zinc-blende GaP (F-43m), (110) surface, 13.5 Å film | PBEsol+D3(BJ) | surface energy per unit area: 1.2 J/m²; vs expt.: surface energy 1.9 J/m² (zinc-blende, (110) face)
SbI3Cl3F5 (P1) | PBE+D3(BJ) | volume: 27 Å³ per atom
HfC (P63mc, hexagonal), (11-20) facet, 9.5 Å thick layer | DFT-LDA (remark: doubtful: it includes the strain energy of another functional's geometry) | surface energy per unit area: 2.4 J/m²; vs expt.: HfC (phase not stated): mean surface energy 2.13 J/m² (1723 K, multiphase equilibrium)
Ge2SSe (P21/m, monoclinic) | HSE06@PBE | calculated direct band gap: 1.772 eV; vs expt.: Ge2SSe (alloy, Pnma): smallest direct gap 1.38 eV (polarised absorption and photoreflectance)
NbWTe4 (P-6m2, hexagonal), neutral H_i defect, 24-atom supercell, elemental reference states | MACE-MPA-0 (machine-learned potential) (remark: doubtful: it includes the strain energy of another functional's geometry) | defect formation energy: -0.5 eV
GaAl3As4 (C2/m), under -1.2% of biaxial strain in the (11-20) plane | DFT-LDA | electronic DOS in a window of about ±0.4 eV centered on the Fermi energy: 0.300 states/eV per atom
WMo (Ama2, orthorhombic) | r2SCAN meta-GGA | volume: 16 Å³ per atom
Li2MnO2F (Cc, monoclinic), (010) facet, 4.4 Å thick layer | DFT (PBEsol) | total magnetic moment per atom: 0.7 μB per atom